Computed values

Q: What does PBEsol give for AgLa4S7 in C2/m?
A: The volume is 24.1 Å³/atom.

Q: What does HISS give for Hf6SnBi2 in P-62m?
A: The volume is 22.6 Å³/atom.

Q: What does PET-MAD-S 1.6 (machine-learned potential) give for TiZnH6 in R-3m?
A: The volume is 6.3 Å³/atom.

Q: What does PET-OMat-S (machine-learned potential) give for PdCo3Ca2Ge2P2 in C2?
A: The volume is 16.0 Å³/atom.

Q: What does HSE06 give for MnRb2CsO4 in I-42m (at 0.5 gigapascals)?
A: The volume is 21.5 Å³/atom.

Q: What does PBEsol give for Co5RuMoW in C2?
A: The volume is 11.6 Å³/atom.

Task: estimate the PBEsol result for NbMo6Cr in Cmmm.
Answer: volume 15.1 Å³/atom

Task: estimate the PBEsol result for Au5La in P6/mmm.
Answer: volume 20.5 Å³/atom

Q: What does r2SCAN give for MoCs2OCl5 in I4mm?
A: The volume is 30.2 Å³/atom.

Q: What does MACE-MPA-0 (machine-learned potential) give for dimanganese boride in I4/mcm (-1.5% equibiaxial strain in (001))?
A: The volume is 8.7 Å³/atom.
As measured, unstrained Mn2B (I4/mcm) has a volume of 9.29 Å³/atom (diffraction).

Task: estimate the PBEsol result for Sr2RuCuZn6 in C2/m.
Answer: volume 20.1 Å³/atom

Q: What does PBEsol give for HgSnBi2 in Pm-3m?
A: The volume is 27.6 Å³/atom.

Q: What does r2SCAN-L give for Sr4CaHg in P4/mmm?
A: The volume is 44.7 Å³/atom.

Q: What does optB88-vdW give for IrSbTe in Pmn2_1?
A: The volume is 24.4 Å³/atom.

Q: What does PET-OMat-S (machine-learned potential) give for Cu5Ni3 in P4mm?
A: The volume is 11.3 Å³/atom.

Q: What does r2SCAN give for NaSbSeTe in R3m?
A: The volume is 28.6 Å³/atom.